Computed values

compound	symmetry	case	method	remark	result	experiment
CIr2	Pnnm	-	HSE06	-	DOS near E_F (about ±0.2 eV) 0.363 states/eV per atom	-
CaMgFe4O6	C2/m	-	PBEsol+SOC	doubtful: the cell and its end members may not have kept one structure	energy relative to the composition-weighted average of MgFe2O3 and CaFe2O3 in their Immm forms 5.072 meV/atom	-
ordered InAs0.8Sb0.2	I-4m2	-	HSE06	doubtful: the gap is so narrow that the bands may be inverted	electron effective mass 0.01 m₀	-
ordered Ta0.5Nb2.5Si2	P4/m	-	PBEsol	-	DOS near E_F (about ±0.4 eV) 0.569 states/eV per atom; Hill shear modulus 122.7 GPa; Young's modulus E in the Hill approximation 307.9 GPa; highest Gamma-point phonon wavenumber of the calculated cell 470.4 cm⁻¹; energy relative to the composition-weighted average of Nb3Si2 and Ta3Si2 in their P4/mbm forms -11.52 meV/atom; Poisson's ratio (Hill) 0.254	-
ordered Hf0.75Zr0.25H2	I4/mmm	-	PET-OMAD-S (machine-learned potential)	-	Hill shear modulus 28.36 GPa; Young's modulus E in the Hill approximation 80.14 GPa; elastic tensor component C11 186.0 GPa; elastic tensor component C12 149.4 GPa; elastic tensor component C13 137.4 GPa; elastic tensor component C33 168.5 GPa	-
ordered Al0.75In0.25Se	Pm-3m	-	WC	doubtful	DOS near E_F (about ±0.2 eV) 0.494 states/eV per atom	-
CsRb2NaF4	Imm2	-	SG4	-	mean electronic dielectric constant ε_∞ 2.146; polarization-averaged long-wavelength refractive index 1.465	-
Hf2O	P42/mnm	-	SevenNet-l3i5 (machine-learned potential)	-	E_form -1.71 eV atom⁻¹	-
ordered W0.5Mo0.5S2	R3m	-	DD-RSH-CAM	-	calculated smallest direct gap 1.917 eV	W0.5Mo0.5S2 (alloy, 2H, P63/mmc): smallest direct gap 1.94 eV (80 K, reflectance spectroscopy)
Cd2O3Zn	Cmc21	-	r²SCAN	-	electron effective mass 0.08 m₀	-
B2Cl3I3	Pm	at 3 GPa	rVV10	-	V/N 26.8 Å³/atom	-
Pt3SnSr2	R-3m	-	vdW-DF2	-	calculated band-gap energy 0.00 eV	-
Mo2N3V	R32	-	PBEsol	-	bulk modulus B 375 GPa	-
ScAsO4	P21/c	-	PBEsol	-	electron effective mass 0.51 m₀	-
AgCdCuSe4Si	I-4	-	HLE16	doubtful	hole conductivity effective mass (directional harmonic mean) 1.123 m₀	-
bismuth oxytelluride (Bi2O2Te)	I4/mmm	+0.8% biaxial strain in the (001) plane	MACE-MPA-0 (machine-learned potential)	without LO-TO splitting	highest Γ-point phonon frequency 389 cm⁻¹	-
B3N2P	C222	-	r²SCAN	-	E_form -0.55 eV atom⁻¹	-
rock-salt tantalum carbide	Fm-3m	+1.5% shear strain between [001] and [110]	r2SCAN-L	-	calculated band-gap energy 0.00 eV	-
IrSiTa	F-43m	-	BEEF-vdW	-	bulk modulus B 210 GPa	-
O3-sodium cobalt oxide	-	-	PBEsol	-	V/N 9.3 Å³/atom	-
Pb3Si2Sn3	P3m1	+0.5% biaxial strain in the (0001) plane	PBEsol	-	DOS near E_F (about ±0.2 eV) 0.224 states/eV per atom; strain-induced change in total energy 0.332 meV/atom; avg. in-plane stress (+ = tension) 0.364 GPa	-
C2P2TiV3	P3m1	-	PBEsol	-	lowest zone-centre optic mode frequency (negative when imaginary) 169.6 cm⁻¹; ab-plane electron-phonon resistivity at room temperature 24.88 μΩ·cm; c-axis resistivity due to electron-phonon scattering at room temperature 20.42 μΩ·cm; λ_ep 0.276; conduction-electron mean free path at room temperature 7.918 nm	-
Mg3Zn2Te5	I-4m2	+1.5% uniaxial strain along [001]	LDA	-	strain-induced change in total energy 0.712 meV/atom; uniaxial stress σ (positive in tension) 0.507 GPa	-
Al9MoNb2	Fmmm	-	HSE06	-	V/N 15.4 Å³/atom	-
HgCd5S3Se3	P3m1	-	BEEF-vdW	-	E_form -0.54 eV atom⁻¹	-
2H-CuO2Sc	P63/mmc	-	mBEEF	-	V/N 13.1 Å³/atom	volume 12.77 Å³/atom (100 K, diffraction)
As2PSb3Y6	C2/m	-	MACE-MPA-0 (machine-learned potential)	-	V/N 27.0 Å³/atom	-
NbTa	Cmmm	on the lattice of NbMo	PBEsol	-	resistivity ρ at 300 K 11.9 μΩ·cm	unstrained Nb0.5Ta0.5 (alloy, Im-3m): resistivity 16.66 μΩ cm (300 K, drawn wire)
Ge3Te4	R-3m	-	LDA	doubtful: it includes the strain energy of another functional's geometry	E_form -0.06 eV atom⁻¹	-
FeRuSnZr	F-43m	-	r²SCAN	-	cell parameter a 6.333 angstrom; ρ 9.592 g/cm3; average distance from each atom to its closest neighbor 2.742 angstrom	-
NbIrSn	F-43m	-	PBEsol	-	calculated smallest direct gap 1.044 eV	-
Cd2Ir3Zr2	R-3m	-	vdW-DF-C09	doubtful: it includes the strain energy of another functional's geometry	E_form -0.50 eV atom⁻¹	-